DFT results

formula & symmetry & system & theory & remark & result & measured \\
\hline
GaVF₃ & Pm-3m & - & SevenNet-0 (machine-learned potential) & doubtful: the cell is unstable against strain in DFT & Hill shear modulus 13.28 GPa; Hill-averaged Young's modulus 37.63 GPa; ν (Hill average) 0.416; longitudinal sound speed in the polycrystalline material 4.838 km/s; transverse sound velocity vt of the polycrystalline aggregate 1.833 km/s; θD from the mean sound velocity 251.5 K & - \\
RbTl3In4Se4 & Cm & - & HSE & - & enthalpy of formation -0.5 eV/atom & - \\
Bi₂Mg₂Ca & P-3m1 & at 1 GPa & PET-OMAD-S+D3(BJ) (machine-learned potential) & - & average lattice thermal conductivity at 300 K 5.383 W/m·K; κph(300 K) perpendicular to the c axis 5.157 W/m·K; lattice thermal conductivity in the c direction at 300 K 5.835 W/m·K; isotopically pure lattice thermal conductivity κ_pure at 300 K, averaged over x, y and z 5.403 W/m·K & Bi2Mg2Ca (P-3m1) at ambient pressure: thermal conductivity 2.91 W/(m K) (polycrystal, 295 K, less the electrons' part, measured total less Wiedemann-Franz electronic part); Bi2Mg2Ca (P-3m1) at ambient pressure: thermal conductivity 2.9 W/(m K) (polycrystal, 302 K, less the electrons' part) \\
Ti2HfBi & P4/mmm & on the lattice of Ti2TaBi & r²SCAN & - & mean NN distance 2.908 Å; ⟨dNN⟩ (Hf site, 10-fold coordination) 2.951 Å & - \\
ZnHg₂Mg₂Te₅ & R3m & - & GGA-PBEsol & - & C13 27.11 GPa; C33 65.67 GPa; C44 11.62 GPa; ν (Hill average) 0.347; longitudinal sound speed in the polycrystalline material 3.169 km/s; transverse sound velocity vt of the polycrystalline aggregate 1.535 km/s & - \\
NbNiCo4 & F-43m & - & r²SCAN+rVV10 & - & volume 12 Å³ per atom & - \\
MnMgC₂O₆ & R-3 & -1.5% biaxial strain in the (10-10) plane, other dimensions held & r²SCAN & - & total magnetic moment per atom 0.5 μB/atom & - \\
HfAg₃NaSe₄ & P-43m & - & GGA-PBEsol & - & incompressibility 36 GPa & - \\
NbBaP₂O₈ & C2/m & - & LDA & doubtful: it includes the strain energy of another functional's geometry & enthalpy of formation -2.9 eV/atom & - \\
SrBaLi₂Sb₂ & P-4m2 & - & r²SCAN & - & volume 36 Å³ per atom & - \\
Sn₄AsI₂Br₃ & C2/m & - & PET-OMat-S (machine-learned potential) & - & transverse sound velocity vt of the polycrystalline aggregate 1.348 km/s; θD from the mean sound velocity 134.4 K & - \\
BaSr₄S₅ & I4/mmm & - & PET-OMAD-S (machine-learned potential) & - & frequency of the lowest Γ-point optical mode (negative values denote imaginary frequencies) 44.52 cm^-1 & - \\
Sn2PbSi & I-42d & +2% uniaxial strain along [110] & optB88-vdW & without LO-TO splitting & highest-frequency Γ mode without LO–TO splitting 288 cm^-1 & - \\
TaTi & P2₁/m & - & GGA-PBEsol & - & unit-cell edge length a 2.845 Å; b lattice parameter 4.501 Å; c-axis length 5.424 Å; calculated density 11.09 g/cc; mean NN distance 2.787 Å; β (conventional cell) 99.35 ° & - \\
Ga₄N₂PAs & R3m & - & MACE-MPA-0 (machine-learned potential) & without LO-TO splitting & highest-frequency Γ mode without LO–TO splitting 438 cm^-1 & - \\
bromellite (BeO) & - & +1% uniaxial strain along [1-100] & evGW0@r²SCAN & - & theoretical Eg 11.1 eV & unstrained BeO (wurtzite, P63mc): band gap 10.6 eV \\
Al₄GaN₂P₃ & I-4m2 & -1.6% biaxial strain in the (001) plane & SG4 & - & ΔE vs. the undeformed cell 3.834 meV atom⁻¹; average in-plane normal stress (+ tensile, − compressive) -2.449 GPa & - \\
Ga₃BAs₄ & R3m & - & HSE & doubtful: it includes the strain energy of another functional's geometry & enthalpy of formation -0.2 eV/atom & - \\
NbAlO₄ & P2/c & - & MS0 & - & average electron effective mass 1.44 m0 & - \\
ZnYSr & I4/mmm & - & HSE & - & frequency of the lowest Γ-point optical mode (negative values denote imaginary frequencies) 58.47 cm^-1 & - \\
rutile NbO₂ & - & at 2.5 GPa & BLYP & - & volume 13 Å³ per atom & NbO2 (I41/a) at ambient pressure: volume 11.69 Å³/atom (diffraction) \\
Ag₂Ir₄CdMg₅ & I4/mmm & - & LDA & - & theoretical Eg 0.0 eV & - \\
Mo₂ZrSiC₄ & P3m1 & +1% biaxial strain in the (10-10) plane & PET-OMat-S (machine-learned potential) & - & frequency of the lowest Γ-point optical mode (negative values denote imaginary frequencies) 88.06 cm^-1 & - \\
CaLaIn4 & Imm2 & -3% uniaxial strain along [100] & HSE & - & theoretical Eg 0.0 eV & - \\
FeI₄ & Cmmm & - & rev-vdW-DF2 & - & total magnetic moment per atom 0.0 μB/atom & - \\
ZnCa₂BaO₄ & Cmmm & - & PBEsol+U & doubtful: the cell and its end members may not have kept one structure & mixing enthalpy with respect to Cmmm Ca₃ZnO₄ and Cmmm Ba₃ZnO₄ 34.48 meV atom⁻¹ & - \\
ZnSrO₂ & Cmcm & - & MACE-MPA-0 (machine-learned potential) & without LO-TO splitting & highest-frequency Γ mode without LO–TO splitting 573 cm^-1 & - \\
SnInAg₂ & Amm2 & - & optB88-vdW & - & theoretical Eg 0.0 eV & - \\
InAl4PAs4 & R3m & - & SevenNet-l3i5 (machine-learned potential) & - & C44 25.48 GPa; ν (Hill average) 0.294; theoretical Vickers hardness (Hv, empirical model) 4.506 GPa; longitudinal sound speed in the polycrystalline material 5.184 km/s; transverse sound velocity vt of the polycrystalline aggregate 2.798 km/s; θD from the mean sound velocity 321.8 K & - \\
SnS & P3m1 & +1.5% biaxial strain in the (0001) plane, other dimensions held & HSE & - & theoretical Eg 0.8 eV & unstrained SnS (orthorhombic, Pnma): band gap 1.08 eV \\
InGaYLa & F-43m & - & PET-OMAD-S (machine-learned potential) & without LO-TO splitting & highest-frequency Γ mode without LO–TO splitting 129 cm^-1 & - \\
Tl₂LaAcSeS₃ & Pm & - & MACE-MPA-0 (machine-learned potential) & - & enthalpy of formation -1.5 eV/atom & - \\